formula & space group & case & method & calculated energy gap [eV] & expt. \\
\hline
Sr4Co3RuO12 & P2/m & - & r2SCAN+U & 0.00 & - \\
AlAsO$_4$ & C222$_1$, no. 20 & - & HSE & 6.28 & - \\
GaGeLiN$_4$Si & I$\bar{4}$, no. 82 & - & r2SCANh & 4.42 & - \\
B$_4$Ni$_4$Sr & P4$_2$/n, no. 86 & - & r²SCAN & 0.00 & - \\
CuLa$_3$O$_5$ & P$\bar{1}$, no. 2 & - & r²SCAN & 2.51 & - \\
CsFe2P4 & I4/mmm & - & GGA-PBEsol & 0.00 & - \\
O$_2$RbV & Ima2, no. 46 & - & r2SCAN+U & 1.14 & - \\
PtSn$_3$Ta$_2$ & P$\bar{4}$m2, no. 115 & - & r²SCAN & 0.00 & - \\
As$_2$O$_3$ & R3m, no. 160 & - & evGW0 & 5.83 & As2O3 (phase not stated): band gap = 4.0 eV \\
B$_8$Ni & R$\bar{3}$m, no. 166 & - & r²SCAN & 0.00 & - \\
MoN$_6$W$_2$ & Cmcm, no. 63 & - & r²SCAN & 1.30 & - \\
FeMoNaO$_5$ & C2/c, no. 15 & - & r²SCAN & 0.96 & - \\
C$_2$Ca & P2/m, no. 10 & - & DD-r2SCANH & 1.93 & - \\
CuFeO2 & Amm2 & - & r2SCAN+U & 0.47 & CuFeO2 (delafossite, R-3m): band gap = 1.5 eV (indirect, approximate) \\
Al$_2$O$_7$Si$_2$ & C2/m, no. 12 & - & DD-r2SCANH & 9.43 & - \\
O$_7$V$_2$Zn$_2$ & P$\bar{1}$, no. 2 & - & HSE & 3.72 & - \\
ilmenite-type ZnSnO3 & R-3 & - & HSE & 3.36 & optical gap = 3.7 eV (at an unstated temperature, by optical absorption) \\
AlB3C3 & Pnma & - & r²SCAN & 1.25 & - \\
AgMn(SeO4)2 & P-1 & - & HSE & 2.46 & - \\
Au$_3$B$_7$ClO$_{13}$ & F$\bar{4}$3c, no. 219 & - & r²SCAN & 0.90 & - \\
AgV2O5 & Pnma & - & r2SCAN+U & 1.10 & - \\
WSe4 & C2/m & no spin & r2SCAN+rVV10 & 0.23 & - \\
K$_2$Se$_3$Sn$_2$ & Pmmn, no. 59 & - & HSE & 1.82 & - \\
H$_6$RhY & R$\bar{3}$m, no. 166 & - & r²SCAN & 1.46 & - \\
Cu2VO5 & Pnnm & - & r²SCAN & 0.36 & - \\
AsHMn$_2$P$_2$Sr$_2$ & Cmcm, no. 63 & - & HSE & 0.98 & - \\
In4As2S3 & P1 & no spin & r2SCAN+rVV10 & 0.46 & - \\
Ag$_4$O$_5$W & P42$_1$2, no. 90 & - & HSE & 2.45 & - \\
La2GdO4 & P63/mmc & - & r²SCAN & 0.51 & - \\
HgLiTe$_2$ & R$\bar{3}$m, no. 166 & - & r2SCAN+rVV10 & 0.00 & - \\
Al$_4$Fe$_{16}$Ge$_3$O$_{32}$ & P1, no. 1 & - & HSE & 0.95 & - \\
B$_3$Zr$_5$ & P$\bar{6}$m2, no. 187 & - & r²SCAN & 0.00 & - \\